Cs2AgBiCl6 double perovskite | r2SCAN+rVV10 | V/N 30.8 Å3/atom [experimental value: volume = 31.43 Å³/atom (293 K, diffraction)]
ZrMo2O8 (space group C2/m) | r2SCAN+rVV10 | V/N 14.3 Å3/atom [experimental value: ZrMo2O8 (C2/c): volume = 13.00 Å³/atom (diffraction)]
tetragonal Ag8Cd16Al7HfO32 (space group I-42m) | r2SCAN meta-GGA | V/N 14.6 Å3/atom
half-Heusler TiPdSn | r2SCAN meta-GGA | V/N 19.6 Å3/atom
tetragonal Ti2ON (space group P4/mmm) | r2SCAN meta-GGA | V/N 9.6 Å3/atom
P4S6 (space group P21/m) | r2SCAN+rVV10 | V/N 23.6 Å3/atom
rhombohedral Sr3PbMgO6 (space group R-3c), no spin | r2SCAN meta-GGA | V/N 14.8 Å3/atom
monoclinic Ga24TiSi7C8N24 (space group Cm) | r2SCANh | V/N 11.1 Å3/atom
tetragonal PmCd2Sn (space group P4/mmm) | r2SCAN meta-GGA | V/N 24.8 Å3/atom
monoclinic K2TlGdI6 (space group C2) | r2SCAN meta-GGA | V/N 48.9 Å3/atom
orthorhombic Zr3Sb4O12 (space group Ccc2) | HSE06 hybrid DFT | V/N 15.4 Å3/atom
tetragonal Cs2SnTe5 (space group I4/mcm) | r2SCAN meta-GGA | V/N 41.4 Å3/atom